First-principles data

1. 2H-silicon carbide: PBEsol, Reuss's bound at 300 K Reuss-averaged bulk modulus at room temperature (PBEsol) 216.6 GPa; vs expt.: SiC (phase not stated): bulk modulus = 220 GPa (approximate)
2. Ru₂LaP₂ [I4/mmm]: PBEsol, Reuss's bound at 300 K Reuss-averaged bulk modulus at room temperature (PBEsol) 104 GPa; vs expt.: bulk modulus = 105 GPa (ThCr2Si2-type tetragonal (uncollapsed), single crystal, high-pressure single-crystal x-ray diffraction)
3. beta-AlLuB₄: PBEsol, Reuss's bound at 300 K Reuss-averaged bulk modulus at room temperature (PBEsol) 176.9 GPa
4. Pt₄CaGe₁₂ [Im3̄]: PBEsol, Reuss's bound at 300 K Reuss-averaged bulk modulus at room temperature (PBEsol) 108.4 GPa
5. ZnGaAl2Sb4 [I-42m]: PBEsol, Reuss's bound at 300 K Reuss-averaged bulk modulus at room temperature (PBEsol) 50.5 GPa
6. Pt₂Pd₂Sr₂P₃ [I4̄m2]: PBEsol, Reuss's bound at 300 K Reuss-averaged bulk modulus at room temperature (PBEsol) 118 GPa
7. hexagonal rhodium monoboride: PBEsol, Reuss's bound at 300 K Reuss-averaged bulk modulus at room temperature (PBEsol) 286.6 GPa
8. Bi₃PdZr₅ [P6₃/mcm]: PBEsol, Reuss's bound at 300 K Reuss-averaged bulk modulus at room temperature (PBEsol) 110.7 GPa